First-principles data

ScCoTe in F-43m, #216 by DFT-PBEsol => volume 17.8 Å³ per atom
rhombohedral molybdenum disulfide by r2SCAN+D4 => modulus of rigidity 38 GPa, elastic modulus (E) 92 GPa; vs experiment: MoS2 (phase not stated): Young's modulus = 270 GPa (single and few-layer)
Cu3VO4 (copper(I) vanadate) in C2, #5 by r2SCAN+U => calculated electronic band gap 1.24 eV; vs experiment: Cu3VO4 (I-42m): optical gap = 1.17 eV (roughly, at an unstated temperature, by diffuse reflectance, on a powder)
SnY2Ca in P4/mmm, #123 by DFT-PBEsol => calculated density 5.03 g cm⁻³, energy relative to competing phases 137 meV/atom, total DOS at the Fermi energy 1.01 per eV per atom
AlSi8S in P-3m1, #164, temperature: 300 by Boltzmann equation in r2SCAN+rVV10 => mean κ_lat at room temperature obtained by solving the phonon Boltzmann equation with r2SCAN force constants 38.42 W m-1 K-1, minimum principal component of κph(300 K) from the BTE at the r²SCAN level 4.34 W m-1 K-1, max/min LTC anisotropy at room temperature (DFT-r2SCAN + BTE) 12.78, r2SCAN Boltzmann-equation mean phonon linewidth relative to frequency at room temperature 0.42 %, off-diagonal share of the lattice thermal conductivity at room temperature from r2SCAN Boltzmann transport 0.96 %
AlCs3Sb2 in P21/c, #14, (1 0 0) facet by r2SCAN+rVV10 => γ_surf 0.19 J m-2
Ba4Ga6O12Te in I-43m by DFT-r2SCAN => calculated density 4.48 g cm⁻³, energy relative to competing phases 27 meV/atom, E_coh per atom 5.07 eV atom⁻¹
Cu2PdO3 in P42/mmc by r2SCAN+U => volume 11.4 Å³ per atom